r2SCAN run on Hf2CuAs4 (space group P-4m2, tetragonal) finished: density = 9.371 g/cc, average nearest-neighbor distance = 2.586 Å, unit-cell edge length a = 3.742 Å, unit-cell parameter c = 9.111 Å, mean Hf-site bond distance (CN = 10) = 2.869 Å
MS1 run on Ti3HfCN3 (space group P4mm) finished: atomic volume = 10 A^3/atom
r2SCAN run on V2Ni2PtPd (space group Pmm2, orthorhombic), -1% (100) biaxial strain finished: atomic volume = 13 A^3/atom
HSEsol run on Pd2B (space group Pnnm, orthorhombic) finished: calculated VBM–CBM gap = 0.0 eV
MACE-MPA-0 (machine-learned potential) run on Ba2CuAg3O4 (space group C2/m, monoclinic) finished: largest normal-mode wavenumber at the simulation cell's Brillouin-zone center = 559.4 1/cm, mixing energy relative to BaCu2O2 and BaAg2O2 in the I41/amd structure = -2.638 meV per atom
HISS run on Sr2BiBr (space group R-3m, rhombohedral) finished: largest normal-mode wavenumber at the simulation cell's Brillouin-zone center = 134.9 1/cm
r²SCAN+SOC run on BaZnSn (space group C2/m) finished: atomic volume = 29 A^3/atom; vs experiment: BaZnSn (P63/mmc): volume 31.37 Å³/atom (diffraction)
r²SCAN+rVV10 run on TlGaSSe (space group C2/m, monoclinic), under uniaxial strain of +1.5% in the [100] direction finished: strain energy = 0.796 meV per atom, axial stress under uniaxial loading (tensile positive) = 0.714 GPa
HISS run on Ba3Mg2Cu2As4 (space group P-3m1, trigonal) finished: calculated direct gap E_g,dir = 1.523 eV, hole eff. mass (directional harmonic avg.) = 0.204 mₑ
GFN1-xTB (tight binding) run on Si2CN4 (space group Aea2, orthorhombic), under uniaxial strain of +1.2% in the [100] direction finished: atomic volume = 14 A^3/atom
LDA run on ordered Sc0.25In0.25Ga0.5N (space group P3m1, trigonal) finished: atomic volume = 13 A^3/atom
r2SCAN run on ordered Zr0.25Ti1.75N (space group Imm2, orthorhombic) finished: ΔE_f = -1.4 eV/atom
PBEsol run on Ge2BiSbSe5 (space group Cm, monoclinic), +1% strain along [100], no Poisson relaxation finished: strain energy = 0.602 meV per atom, axial stress under uniaxial loading (tensile positive) = 0.730 GPa
MACE-MPA-0 (machine-learned potential) run on ordered Ba0.5Sr0.5Te (space group R3m, rhombohedral) finished: Hill shear modulus = 18.66 GPa, E_VRH = 46.50 GPa, C11 = 52.27 GPa, C12 = 19.07 GPa, C13 = 17.23 GPa, C33 = 63.74 GPa
r2SCAN run on wurtzite GaN, +1% (11-20) biaxial strain finished: n_avg (long-wavelength limit, mean over directions) = 2.345; vs experiment: unstrained GaN (hexagonal, P63mc): refractive index 2.4
PET-OMat-S+D3(BJ) (machine-learned potential) run on CaLu2O4 (space group Fd-3m, cubic) finished: bulk modulus K = 125 GPa
PBEsol run on Y3Ru2Ni (space group P4/mmm), +2% biaxial strain in the (110) plane, other dimensions held finished: lowest zone-center optical phonon frequency (negative if imaginary) = 61.19 1/cm
PET-MAD-S 1.6+D3(BJ) (machine-learned potential) run on Cs3AsS3 (space group R3m, rhombohedral) finished: lowest zone-center optical phonon frequency (negative if imaginary) = 45.80 1/cm
SevenNet-0 (machine-learned potential) run on NaIF6 (space group R-3, rhombohedral) (remark: doubtful: it relaxed to a cell whose proportions differ from the given one's by over 8%) finished: C11 = 2.30 GPa, C12 = 32.15 GPa, C13 = 20.25 GPa, C33 = 58.15 GPa, C44 = 3.88 GPa
r2SCAN run on MgCN2 (space group Pnma, orthorhombic), at 3 gigapascals finished: maximum first-shell bond length around nitrogen = 1.228 Å, relative volume variation = -3.031 %
PET-OMat-S+D3(BJ) (machine-learned potential) run on ordered Cs0.5Rb0.5Te (space group Pmc2_1, orthorhombic), +1% (001) biaxial strain (remark: without LO-TO splitting) finished: top zone-centre optical mode = 158 1/cm
PBEsol run on Nb3W2Mo (space group P2/m, monoclinic) (remark: without LO-TO splitting) finished: top zone-centre optical mode = 249 1/cm
PBEsol run on ScZr2 (space group I4/mmm) (remark: doubtful) finished: phonon resistivity ρ_ph perpendicular to c at room temperature = 76.02 micro-ohm cm, 300 K lattice-scattering resistivity along c = 108.1 micro-ohm cm, λ = 1.341, electron mean free path at room temperature = 1.388 nm
HSE06 run on MoGeSi (space group P4/mmm, tetragonal) finished: calculated VBM–CBM gap = 0.0 eV
r2SCAN run on NbPt (space group P2/m, monoclinic) finished: atomic volume = 16 A^3/atom
rVV10 run on ordered W0.25Mo0.75Te2 (space group Imm2, orthorhombic), +3% (010) biaxial strain finished: atomic volume = 28 A^3/atom
BEEF-vdW run on ordered In0.75Ga0.25As0.75Sb0.25 (space group Pm, monoclinic) finished: ΔE_f = -0.2 eV/atom
PET-OMat-S (machine-learned potential) run on PtRh4Au4 (space group I4/mmm, tetragonal) finished: atomic volume = 16 A^3/atom
r²SCAN+D3(BJ) run on TeSe2 (space group R-3m), +1.5% uniaxial strain along [1-100] finished: strain energy = 1.319 meV per atom, axial stress under uniaxial loading (tensile positive) = 1.042 GPa
HSE06 run on CaMgLa2 (space group Fm-3m, cubic) finished: lowest zone-center optical phonon frequency (negative if imaginary) = 99.18 1/cm
OFR2 run on InGa4AsSb4 (space group R3m) finished: DOS within ~0.2 eV of E_F = 0.037 states/eV per atom
LDA run on InAg4Sn (space group C2/m) finished: DOS within ~0.2 eV of E_F = 0.293 states/eV per atom